When Na3PSe4 (space group #31) is calculated with HSE06, the volume is 30.3 Å³/atom.
We ran SevenNet-0 (machine-learned potential) on BaGd2O3 (space group #12) and found that its volume is 17.1 Å³/atom.
We ran PBEsol on Pd3B (space group #182) and found that its volume is 13.0 Å³/atom. In experiments on Pd3B (Pnma), the volume is 12.49 Å³/atom (diffraction).
When Ta3PtB4 (space group #47) is calculated with optPBE-vdW, the volume is 11.2 Å³/atom.